Crystal & Symmetry & Case & Method & Calculated energy gap [eV] & measured \\
\hline
Ti2IrAl5 & C222 & - & HSE06 & 0.00 & - \\
V6WSn & Pm-3 & - & HSE12 & 0.00 & - \\
r-BN & R3m & +1% uniaxial strain along [11-20] & DD-RSH-CAM & 6.39 & unstrained BN (3-layer polytype, R3m): optical gap = 5.95 eV (8 K, micro-photoluminescence) \\
AlNiCo2 & #123 & - & HSE06 & 0.00 & - \\
Ga4BiSb3 & P-43m & - & PBEsol & 0.00 & - \\
PbMg3Se4 & #121 & - & rMS-RPBEl & 1.92 & - \\
GeSi5C6 & #115 & cell parameters taken from SnSi5C6 & M11 & 6.83 & - \\
PH4Br & #129 & shear strain of +1.5% between the [100] and [001] directions & DD-r²SCANH & 6.54 & - \\
TaRh3 & P63/mmc & on the lattice of WRh3 & HSE06 & 0.00 & - \\
HgCdC4N4Se2S2 & #5 & - & r²SCAN & 2.68 & - \\
CuScSi & #194 & - & HSE06 & 0.00 & - \\
CrV7 & #139 & (001) in-plane biaxial strain of +3%, no out-of-plane cell relaxation & HSE06 & 0.00 & - \\
AlBN2 & #115 & shear strain of +0.75% between the [100] and [001] directions & GLLB-SC & 5.38 & - \\
Y2SiC2N6 & #12 & - & LDA & 2.28 & - \\
CrVNb4C2N4 & #8 & (100) in-plane biaxial strain of -1.5% & AM05 & 0.00 & - \\
LiAu3Y4 & #123 & - & HSE06 & 0.00 & - \\
Al2Ni3Ta & #123 & cell parameters taken from TaIr3Al2 & HSE06 & 0.00 & - \\
Li3PSe4 & #215 & - & B1WC & 3.24 & - \\
LaSeF & R-3m & - & r²SCAN & 2.66 & LaSeF (P4/nmm): band gap = 2.3 eV (powder, diffuse reflectance) \\
WNbSSe3 & #156 & pressure: 4 GPa & GFN1-xTB (tight binding) & 0.00 & - \\
VTa2Si2 & #127 & - & HSE06 & 0.00 & - \\
NaGeP & #160 & - & HSE06 & 1.16 & - \\
RhKSe2 & #160 & (0001) in-plane biaxial strain of +1.5% & HSE12 & 2.02 & - \\
WSeTe & #8 & - & HISS & 1.19 & - \\